First-principles data

| compound | space group | case | theory | remark | result | measured |
|---|---|---|---|---|---|---|
| monoclinic ZrHfO4 | Pc | neutral Li in an interstitial position (Li_i), 24-site supercell | DFT-PBE | - | maximum host-atom displacement 0.189 Å | - |
| chalcostibite-type CuSbSe2(010) slab | - | 4.0 Å slab | DFT-PBEsol | - | CBM depth below vacuum 4.30 eV | CuSbSe2 (Pnma): electron affinity = 3.84 eV (hydrazine solution-processed film, from valence band edge plus gap) |
| hexagonal Mn2SrBaO6 | P-6m2 | - | DFT (r2SCAN) | not the ground state | total magnetic moment per atom 0.60 μB per atom | - |
| CuPt-ordered AlGaAs2 | - | - | DFT-PBEsol | - | calculated largest energy gap near the Fermi level 0.813 eV; calculated E_LUMO − E_HOMO 0.813 eV | - |
| fcc Al(111) slab | - | 11.5 Å slab | EAM (force field) | - | surface energy per unit area 0.87 J/m^2 | Al (Fm-3m): mean surface energy = 1.1 J/m² (300 K, approximate) |
| orthorhombic TiCaO3 | Imma | - | SevenNet-l3i5 (machine-learned potential) | - | cell volume per atom 11.5 A^3/atom | TiCaO3 (Pnma): volume = 11.17 Å³/atom (diffraction) |
| perovskite MgGeO3(001) slab | Pnma | 5.0 Å slab | DFT (r2SCAN) | - | CBM depth below vacuum 3.62 eV | - |
| tetragonal ZnMg3O4(110) slab | P4/mmm | 10.6 Å slab | r2SCANh | - | CBM depth below vacuum 1.57 eV | - |
| cubic In4Sb3As | P-43m | substitutional Sn impurity at the In site (Sn_In), 1/16 substitution | DFT (r2SCAN) | - | cell length a 6.467 Å; doped-site bond distance d_avg, averaged over the 4 nearest neighbours 2.816 Å; relative change in volume per atom 0.770 % | - |
| orthorhombic Zn3SSe2(100) slab | Cmc21 | 5.9 Å slab | DFT (LDA) | - | valence band maximum below the vacuum level 6.29 eV | - |
| NiZr | - | (010)-oriented film, with a thickness of about 15 Å | DFT-PBEsol | - | N(E) within ~0.2 eV of EF 0.885 states/eV per atom | - |
| CuInO2 | P3m1 | (11-20) surface, 5.1 Å film | DFT-PBEsol | - | surface energy per unit area 0.75 J/m^2 | - |
| hexagonal ReNbSi(10-10) slab | P-62m | 17.7 Å slab | DFT-PBEsol | - | surface energy per unit area 2.87 J/m^2 | - |
| monoclinic SnGaScMgN4 | Pm | substitutional Si impurity at the N site (Si_N) (next to 1 Ga, 2 Mg and 1 Sn), 1 in every 16, with +3.6% equibiaxial strain parallel to (100) in the ordered crystal's frame | DFT-PBEsol | - | substitutional energy 4.07 eV | - |
| tetragonal PbAu4Ge | I-4m2 | - | DFT (r2SCAN) | - | calculated energy band gap 0.00 eV | - |
| wurtzite MgTe(10-10) slab | - | 7.9 Å slab | HSE06@PBE | - | valence band maximum below the vacuum level 6.36 eV | - |